{"formula": "InGaAlAs₃", "sg": "P3m1", "xc": "GFN1-xTB (tight binding)", "elastic constant C44 [GPa]": 12.52, "Poisson's ratio (Hill average)": 0.367, "Vickers hardness (empirical estimate) [GPa]": 2.651, "longitudinal speed of sound in a polycrystal [km/s]": 4.068, "transverse speed of sound in a polycrystal [km/s]": 1.862, "elastic Debye temperature [K]": 217.1}
{"formula": "ZrNiC₂", "sg": "Pnma", "xc": "DFT-PBE", "lattice constant a [Å]": 5.575, "lattice constant b [Å]": 4.511, "lattice constant c [Å]": 6.353}
{"formula": "InSe", "sg": "I4/mcm", "xc": "DFT-PBE", "lowest optical phonon at the zone centre (negative if imaginary) [cm⁻¹]": -52.58}
{"formula": "MnFe₂Al", "sg": "I4/mmm", "xc": "DFT (LDA)", "largest spin moment on one atom [μB]": 1.977}
{"formula": "InGa3O6", "sg": "Cm", "xc": "DFT (LDA)", "remark": "doubtful", "hole mass (harmonic mean over directions) [m_e]": 1.443}
{"formula": "Rb₂ZrWCl₆", "sg": "P-3m1", "xc": "HSE06@PBE", "calculated band gap [eV]": 0.9}
{"formula": "CaF2-type PtAl₂", "xc": "DFT-r2SCAN", "volume [Å³ per atom]": 17, "experiment": "volume = 17.20 Å³/atom (diffraction)"}
{"formula": "CuSe", "sg": "P4/nmm", "xc": "r2SCAN+D4", "remark": "doubtful: it includes the strain energy of another functional's geometry", "formation energy [eV per atom]": -0.1, "experiment": "CuSe (α, P63/mmc): formation enthalpy = -0.205 eV/atom (298.15 K, direct synthesis calorimetry)"}
{"formula": "ordered Sc₀.₅In₀.₅N", "sg": "P-3m1", "xc": "DFT (LDA)", "remark": "doubtful: it includes the strain energy of another functional's geometry", "formation energy [eV per atom]": -1.2}
{"formula": "FePtNi", "sg": "P3m1", "xc": "DFT-PBE", "formation energy [eV per atom]": -0.1}
{"formula": "HfTiGe2", "sg": "R-3m", "xc": "SCAN", "calculated band gap [eV]": 0.0}
{"formula": "AuCo₂BiO₄", "sg": "C2/m", "case": "-1% (001) biaxial strain", "xc": "DFT-PBEsol", "density of states within about 0.2 eV of the Fermi level [states/eV per atom]": 0.325, "energy relative to the unstrained cell [meV/atom]": 2.331, "mean in-plane stress, positive in tension [GPa]": -2.886}
{"formula": "ordered PbS₀.₅Te₀.₅", "sg": "Pmm2", "case": "-1.5% (100) biaxial strain", "xc": "GLLB-SC", "remark": "doubtful", "hole mass (harmonic mean over directions) [m_e]": 0.229}
{"formula": "InGaMgO₄", "sg": "R3m", "case": "+2.4% [1-100]/[0001] shear strain", "xc": "DFT-PBE", "calculated band gap [eV]": 1.8}
{"formula": "Cu2PI", "sg": "P3m1", "xc": "PBE+D3(BJ)", "density of states within about 0.2 eV of the Fermi level [states/eV per atom]": 0.629, "mean Fermi velocity [10⁵ m/s]": 4.506}
{"formula": "CaPbF₄", "sg": "P4/mmm", "xc": "DFT (LDA)", "calculated smallest direct gap [eV]": 4.444}
{"formula": "LiZnP", "sg": "F-43m", "case": "-1% biaxial strain in the (001) plane", "xc": "DFT-PBE", "static dielectric constant": 16, "experiment": "unstrained LiZnP (zincblende, F-43m): static permittivity = 9.6"}
{"formula": "RuRhCo₂", "sg": "R-3m", "xc": "MACE-MPA-0 (machine-learned potential)", "formation energy [eV per atom]": 0.1}
{"formula": "NbCu", "sg": "P-6m2", "xc": "SevenNet-0 (machine-learned potential)", "formation energy [eV per atom]": 0.3}
{"formula": "Cd₆SeTe₅", "sg": "P3m1", "xc": "MACE-MPA-0 (machine-learned potential)", "volume [Å³ per atom]": 36}
{"formula": "ordered W₀.₅Mo₀.₅Se₂", "case": "2D sheet, in-plane εxx = εyy = -1%", "xc": "GFN1-xTB (tight binding)", "hole mass (harmonic mean over directions) [m_e]": 0.978, "energy relative to the unstrained cell [meV/atom]": 2.194, "mean in-plane stress, positive in tension [N/m]": -1.127}
{"formula": "MgZnO2", "sg": "R-3m", "case": "+1.5% biaxial strain in the (0001) plane, other dimensions held", "xc": "rigid-ion Morse (force field)", "lowest optical phonon at the zone centre (negative if imaginary) [cm⁻¹]": 177.7}
{"formula": "1T-FeCl₂", "sg": "P-3m1", "xc": "DFT-r2SCAN", "density of states within about 0.2 eV of the Fermi level [states/eV per atom]": 0.666, "mean Fermi velocity [10⁵ m/s]": 1.728, "spin polarisation near the Fermi level [%]": -100, "largest spin moment on one atom [μB]": 3.599, "experiment": "FeCl2 (hexagonal, R-3m): ordered moment = 4.4 μB (for Fe, neutron diffraction)"}
{"formula": "Ag₂Cu₃NiSn₂", "sg": "Amm2", "case": "+1% (001) biaxial strain", "xc": "LAK", "calculated band gap [eV]": 0.0}